DFT results

According to HSE06, an As dopant on a P site (site 2 of 4) in monoclinic ordered Ga1.25Al0.75NP (space group Pm, No. 6) (on 1 of 8 sublattice sites) has a calculated gap between the highest occupied and lowest unoccupied levels of 0.000 eV.

According to PBEsol, a Ba dopant on a Ti site in Cu3Au-type Pt3Ti (on 1 of 8 sublattice sites) (remark: doubtful) has a mean density of states in a window of roughly ±0.4 eV centred on EF of 0.447 states/eV per atom.

At the HSE06 level, a (010)-oriented monoclinic O3PbTi surface (space group C2/m, No. 12) (thickness t = 3.8 Å) shows a calculated energy gap of 4.35 eV.

According to PBEsol, tetragonal ordered NiZr0.25Ti0.75 (space group I4/mmm, No. 139) has a formation energy per atom of -0.35 eV/atom.

According to r2SCAN, a W dopant on a Nb site in tetragonal Ag2Co4NbTi (space group P-4m2, No. 115) (on 1 of 4 sublattice sites) (remark: doubtful) has a lattice parameter along the a axis of 3.709 Å, a c lattice constant of 7.831 Å, a mean dopant–neighbour distance over the 12 closest atoms of 2.661 Å and an atomic volume change ΔΩ/Ω0 of -0.043 %.

According to HSE06, a neutral Te-site vacancy (site 6 of 6) in monoclinic Cd2HgTe6Zn3 (space group Pm, No. 6) (24-atom simulation cell) has a calculated widest band gap in the vicinity of the Fermi level of 1.722 eV and a calculated gap between the highest occupied and lowest unoccupied levels of 1.722 eV.

According to HSE06, a (110) film of CuInMgTi (thickness ~11 Å, Ga replacing the outermost In atoms) has a net spin moment of 0.30 Bohr magnetons per atom.

At the HSE06 level, a neutral As-on-Al antisite (site 3 of 3) in InGa3Al3As7 (space group R3m) (42-atom cell, from the pure elements) (remark: doubtful: it includes the strain energy of another functional's geometry) shows an E_f of 2.73 eV.

According to SevenNet-l3i5 (machine-learned potential), monoclinic ordered Mg0.5Zn0.5SiO3 (space group C2/c, No. 15) has an atomic volume of 11.4 Å³ per atom.

According to GAM, a (001)-oriented tetragonal Ni4P2Ta surface (space group P42/mnm, No. 136) (thickness t = 3.5 Å) (remark: doubtful: it includes the strain energy of another functional's geometry) has a surface formation energy of 2.08 J m⁻².

According to vdW-DF-cx, a (11-20)-oriented rhombohedral RuTi4 surface (space group R-3m, No. 166) (thickness t = 6.6 Å) has a calculated energy gap of 0.00 eV.

According to r2SCAN, Cd substituting for Ti in TiRuO3 (space group P21/m) (1 in 8) (remark: doubtful: the run may have ended in a false, metastable or unconverged electronic or spin state) has a net spin magnetic moment per cell of 0.000 μB and a highest spin magnetic moment among all atomic sites of 0.603 μB.

According to r2SCAN, trigonal CrLiO4Rb (space group P31c, No. 159) has a lattice parameter along the a axis of 5.362 Å and a c lattice constant of 9.182 Å. As measured, CrLiO4Rb (P31c) has a = 5.402, c = 9.175 Å (single crystal, 293 K, single-crystal X-ray diffraction).

At the r2SCAN level, the (001) surface of V2MoO6 (space group P42/mnm) (4.1 Å film) shows a mean nearest-neighbor separation of 1.831 Å, a z_max − z_min of the slab's atomic positions of 2.684 Å and a minimum nearest-neighbour distance of 1.812 Å.

At the PBEsol level, a (100)-oriented tetragonal AgCu surface (space group P4/nmm, No. 129) (thickness t = 7.1 Å) shows a mean density of states in a window of roughly ±0.2 eV centred on EF of 0.340 states/eV per atom.

According to BEEF-vdW, trigonal CNb2 (space group P-3m1, No. 164) has a mean density of states in a window of roughly ±0.4 eV centred on EF of 0.498 states/eV per atom.